Calculated properties

Ca6AuN in C2/m
functional: r2SCAN+rVV10
worst-axis ρ<sub>0λ</sub>: 34.3 ×10⁻¹⁶ Ω m²
transport spin polarisation: 2 %

AgIn<sub>2</sub>GaSn in #129
functional: r²SCAN
hyperbolic window width: 0.00 eV
mean interband ε″ (800–2500 nm): 82

La<sub>3</sub>Cu<sub>4</sub>Sn<sub>2</sub>Ge<sub>2</sub> in #71
functional: r²SCAN
5s orbital population per Sn atom (occupied states): 1.4
mean energy of the filled tin 5s states measured from the Fermi level: -7.41 eV
5p orbital population per Sn atom (occupied states): 3.2
mean energy of the filled tin 5p states measured from the Fermi level: -2.29 eV
4s orbital population per Ge atom (occupied states): 1.4
mean energy of the filled germanium 4s states measured from the Fermi level: -8.42 eV

Ba<sub>3</sub>Ir<sub>2</sub>Sn<sub>4</sub> in #12
functional: r²SCAN
bulk modulus K: 44 GPa

ThPu<sub>2</sub>I<sub>6</sub> in #160
functional: HSE06
calculated energy band gap: 0.2 eV

NaTl-type LiGa
functional: r²SCAN
formation energy: -0.4 eV per atom
experimental value: formation enthalpy = -69 kJ/mol, or -0.36 eV per atom (by direct reaction calorimetry)

Am<sub>3</sub>TaO<sub>7</sub> in #63
functional: r²SCAN
2p orbital population per O atom (occupied states): 4.8
centre of gravity of the occupied O 2p states with respect to the top of the valence band: -4.62 eV

KMgUBr<sub>6</sub> in #163
functional: r2SCAN+U
calculated energy band gap: 2.5 eV